First-principles data

Within r2SCAN+U, monoclinic CuMn4O8 (space group C2/m, no. 12) is found to have a calculated change in the smallest direct energy gap per unit volumetric strain of 4.20 eV, a d ln μ/d ln V of the magnetic moment μ of 0.20 and a bulk modulus under hydrostatic loading of 60.9 GPa. KLuW2O8 (space group C2/c) was studied in DFT (r2SCAN), where its calculated change in the smallest direct energy gap per unit volumetric strain equals 0.68 eV and its bulk modulus under hydrostatic loading equals 103 GPa. Within r2SCAN+rVV10, rhombohedral Bi3ScS6 (space group R-3, no. 148) is found to have a calculated change in the smallest direct energy gap per unit volumetric strain of 4.12 eV and a bulk modulus under hydrostatic loading of 55.5 GPa. Within r2SCAN+rVV10, monoclinic Ba2CaSb2 (space group P2_1/c, no. 14) is found to have a calculated change in the smallest direct energy gap per unit volumetric strain of 1.15 eV and a bulk modulus under hydrostatic loading of 28.5 GPa. monoclinic MnP4O11 (space group P2_1/c, no. 14) was studied in r2SCAN+U, where its calculated change in the smallest direct energy gap per unit volumetric strain equals 3.10 eV, its d ln μ/d ln V of the magnetic moment μ equals 0.01 and its bulk modulus under hydrostatic loading equals 33.4 GPa. LiGeNbO5 (space group Pnma) was studied in DFT (r2SCAN), where its calculated change in the smallest direct energy gap per unit volumetric strain equals -0.38 eV and its bulk modulus under hydrostatic loading equals 101 GPa. triclinic nickel pyroarsenate (space group P1, no. 1) was studied in r2SCAN+U, where its calculated change in the smallest direct energy gap per unit volumetric strain equals -0.51 eV, its d ln μ/d ln V of the magnetic moment μ equals 0.03 and its bulk modulus under hydrostatic loading equals 119 GPa. Within r2SCAN+U, MgMnF5 (space group P-1) is found to have a calculated change in the smallest direct energy gap per unit volumetric strain of 0.43 eV, a d ln μ/d ln V of the magnetic moment μ of 0.07 and a bulk modulus under hydrostatic loading of 58.4 GPa. Within r2SCAN+rVV10, tetragonal Cs2AgCl7 (space group I4/mmm, no. 139) is found to have a calculated change in the smallest direct energy gap per unit volumetric strain of 0.60 eV and a bulk modulus under hydrostatic loading of 18.7 GPa. Within r2SCAN+U, monoclinic MgCo4O8 (space group C2/m, no. 12) is found to have a calculated change in the smallest direct energy gap per unit volumetric strain of 1.68 eV, a d ln μ/d ln V of the magnetic moment μ of 1.34 and a bulk modulus under hydrostatic loading of 100 GPa. beta-calcium borohydride (space group P4_2/m, no. 84) was studied in DFT (r2SCAN), where its calculated change in the smallest direct energy gap per unit volumetric strain equals -0.08 eV and its bulk modulus under hydrostatic loading equals 19.2 GPa. Within DFT (r2SCAN), triclinic Gd4Zr3O12 (space group P1, no. 1) is found to have a calculated change in the smallest direct energy gap per unit volumetric strain of 0.57 eV, a d ln μ/d ln V of the magnetic moment μ of 0.02 and a bulk modulus under hydrostatic loading of 168 GPa. orthorhombic ZnScCrS4 (space group Imma, no. 74) was studied in DFT (r2SCAN), where its calculated change in the smallest direct energy gap per unit volumetric strain equals 2.04 eV, its d ln μ/d ln V of the magnetic moment μ equals 0.34 and its bulk modulus under hydrostatic loading equals 86.7 GPa. tetragonal Ta9NbO25 (space group I-4, no. 82) was studied in DFT (r2SCAN), where its calculated change in the smallest direct energy gap per unit volumetric strain equals -2.71 eV and its bulk modulus under hydrostatic loading equals 182 GPa. rhombohedral MgSc2HfO6 (space group R3, no. 146) was studied in DFT (r2SCAN), where its calculated change in the smallest direct energy gap per unit volumetric strain equals -2.37 eV and its bulk modulus under hydrostatic loading equals 174 GPa. Within DFT (r2SCAN), Y4N2Te2S (space group C2/m) is found to have a calculated change in the smallest direct energy gap per unit volumetric strain of 0.34 eV and a bulk modulus under hydrostatic loading of 53.7 GPa. orthorhombic Ba4AlNbO8 (space group Cmmm, no. 65) was studied in DFT (r2SCAN), where its calculated change in the smallest direct energy gap per unit volumetric strain equals 0.07 eV and its bulk modulus under hydrostatic loading equals 110 GPa. Zn2MnS3 (space group Cc) was studied in DFT (r2SCAN), where its calculated change in the smallest direct energy gap per unit volumetric strain equals -3.70 eV, its d ln μ/d ln V of the magnetic moment μ equals 0.14 and its bulk modulus under hydrostatic loading equals 72.1 GPa. orthorhombic Ba2Cu2O5 (space group Pna2_1, no. 33) was studied in DFT (r2SCAN), where its calculated change in the smallest direct energy gap per unit volumetric strain equals -1.30 eV and its bulk modulus under hydrostatic loading equals 37.4 GPa. orthorhombic NaBeB3O6 (space group Pna2_1, no. 33) was studied in DFT (r2SCAN), where its calculated change in the smallest direct energy gap per unit volumetric strain equals -2.79 eV and its bulk modulus under hydrostatic loading equals 28.1 GPa. orthorhombic silica (space group C222_1, no. 20) was studied in DFT (r2SCAN), where its calculated change in the smallest direct energy gap per unit volumetric strain equals -1.92 eV and its bulk modulus under hydrostatic loading equals 18.5 GPa. When SiO2 (amorphous, vitreous silica) is measured, the bulk modulus is 37.4 GPa (298 K). Within r2SCAN+rVV10, triclinic C10H8N2O (space group P-1, no. 2) is found to have a calculated change in the smallest direct energy gap per unit volumetric strain of -0.57 eV and a bulk modulus under hydrostatic loading of 11.0 GPa. Within DFT (r2SCAN), AgNiSbS3 (space group P212121) is found to have a calculated change in the smallest direct energy gap per unit volumetric strain of 0.83 eV and a bulk modulus under hydrostatic loading of 28.8 GPa. Within DFT (r2SCAN), monoclinic sodium azide (space group C2/m, no. 12) is found to have a calculated change in the smallest direct energy gap per unit volumetric strain of -1.54 eV and a bulk modulus under hydrostatic loading of 20.3 GPa. Experimentally, NaN3 (C2/m) has a bulk modulus of 17.56 GPa (equation of state).